RbCo2P2 [I4/mmm] / BLYP (remark: without LO-TO splitting) / maximum zone-center phonon frequency (no LO-TO splitting): 355 1/cm
V₃Mo₂ [No. 166] / PBEsol+DMFT / maximum long-time d-shell magnetic moment in the paramagnetic phase: 0.174 μ_B / max. instantaneous d moment: 1.862 μ_B / quasiparticle mass enhancement factor m*/mb: 1.206
Sc₆YBiO₁₂ [No. 148] / MACE-MPA-0 (machine-learned potential) / formation enthalpy: -3.28 eV atom⁻¹
HfZr₃CN₃ [No. 221] / DFT (PBEsol) / near-Fermi-level density of states (DOS, window half-width ≈ 0.2 eV): 0.281 states/eV per atom / modulus of rigidity (Hill average): 172.7 GPa / E_VRH: 426.2 GPa / elastic tensor component C11: 582.7 GPa / elastic tensor component C12: 109.2 GPa / elastic tensor component C44: 139.5 GPa
AgCu₂AlS₄ [No. 121] / r2SCAN+D3(BJ) (remark: doubtful: it includes the strain energy of another functional's geometry) / formation enthalpy: -0.58 eV atom⁻¹
In₃NAs₂ [No. 156], -1% (101̄0) biaxial strain / DFT (r2SCAN) / calculated energy band gap: 0.00 eV
HfThI₈ [No. 119] / PBEsol+SOC / calculated energy band gap: 1.16 eV
HgZnSTe [No. 24] / DFT (PBEsol) / K0: 55 GPa
RbCrF₆ [No. 148], -3.6% (0001) biaxial strain / HSEsol / net magnetization: 0.12 Bohr magnetons per atom
In₄GaAsSb₄ [No. 44], -2.4% (001) biaxial strain / hybrid DFT (HSE06) / calculated energy band gap: 0.23 eV
Mo2PtRh [P4/mmm] / DFT (PBEsol) / formation enthalpy: -0.28 eV atom⁻¹
Ga₃NSb₂ [No. 119], in the unit cell of In₃NSb₂ / hybrid DFT (HSE06) / near-Fermi-level density of states (DOS, window half-width ≈ 0.2 eV): 0.151 states/eV per atom
InGa₇Se₆S₂ [No. 156], uniaxial strain ∥ [112̄0]: +2%, transverse dimensions constant / r2SCAN+D3(BJ) / mean nearest-neighbour distance: 2.448 Å / minimum first-shell distance around Ga: 2.376 Å / distance from gallium to the furthest atom in its first coordination sphere: 2.610 Å
V2MoTe6 [C2/m] / r2SCAN+D3(BJ) / minimum first-shell distance around Te: 2.542 Å / distance from tellurium to the furthest atom in its first coordination sphere: 2.823 Å
LaNbO₄ [No. 13] / WC (remark: doubtful: it includes the strain energy of another functional's geometry) / formation enthalpy: -3.22 eV atom⁻¹
AgCu₂Ga [No. 123], in the unit cell of RhCu₂Ga / DFT (LDA) (remark: doubtful: differences from other cells or methods may come from unequal k-meshes, smearings or other settings; without LO-TO splitting) / maximum zone-center phonon frequency (no LO-TO splitting): 277 1/cm
K₂AlF₆ [No. 164] / hybrid DFT (HSE06) (remark: doubtful: the run may have ended in a false, metastable or unconverged electronic or spin state) / minimum optical phonon frequency ω_min at the Γ point (imaginary modes negative): -125.8 1/cm
Mg₄Sc₄ZnNi [No. 65] / SevenNet-l3i5 (machine-learned potential) (remark: doubtful: it relaxed to a cell whose proportions differ from the given one's by over 8%) / K0: 50 GPa
ZrSn2S2Se4 [P3m1], -2.4% uniaxial strain along [0001] / DFT (LDA) / total energy per atom referenced to zero strain: 1.896 meV atom⁻¹ / uniaxial stress σ (positive in tension): -0.944 GPa
GaAlO3 [Pmn21] / DD-PBE0 / calculated energy band gap: 6.43 eV; vs experimental value: GaAlO3 (alloy, R-3c): band gap = 6.45 eV (film, XPS energy-loss onset)
Zn₄SSeTe₂ [No. 160] / DFT (PBEsol) / calculated smallest valence-to-conduction band gap at the same k-point: 0.388 eV
ZnHfO₃ [No. 38] / DFT (r2SCAN) (remark: doubtful: two programs disagree under PBEsol; without LO-TO splitting) / maximum zone-center phonon frequency (no LO-TO splitting): 793 1/cm
WAl [No. 123], in the unit cell of TiAl / EAM (force field) / minimum optical phonon frequency ω_min at the Γ point (imaginary modes negative): 156.4 1/cm
SnPb₂ZnSeTe₃ [No. 6] / hybrid DFT (HSE06) / volume: 32.3 Å³ per atom